Computed values

rhombohedral boron nitride, +1.5% biaxial (0001) strain at constant perpendicular cell length
functional: rMS-RPBEl
calculated band gap: 4.41 eV
expt.: unstrained BN (3-layer polytype, R3m): optical gap = 5.95 eV (8 K, micro-photoluminescence)